Calculations on the (010) surface of WMoGe2Si2 [Amm2] (9.2 Å film) with HSE06 hybrid DFT yield a theoretical E_g of 0.00 eV.

Calculations on NaPbIrH6 [F-43m] with OFR2 yield a theoretical E_g of 2.17 eV.

Calculations on the (11-20) surface plane of ScPt4Al3 [R-3m] (6.4 Å thick film) with HSE06 hybrid DFT yield a theoretical E_g of 0.00 eV.

Calculations on CuGeO3 [C2/m] with HSE06+D3 (remark: not the ground state) yield a theoretical E_g of 3.48 eV. In the lab, CuGeO3 (Pmma) shows an optical gap of 3.5 eV (roughly, at an unstated temperature, from the absorption edge).

With HSE06 hybrid DFT, we obtain for TaMnPt2 [I4/mmm] a theoretical E_g of 0.00 eV.

Calculations on NaBC [P63/mmc] with HSE06 hybrid DFT yield a theoretical E_g of 1.70 eV.

Calculations on the (010) surface plane of Pb2CdSeTe2 [Imm2] (12.4 Å thick film) with HISS+SOC yield a theoretical E_g of 0.64 eV.

With r2SCAN meta-GGA, we obtain for a (0001) film of Li (about 15 Å thick) a theoretical E_g of 0.00 eV.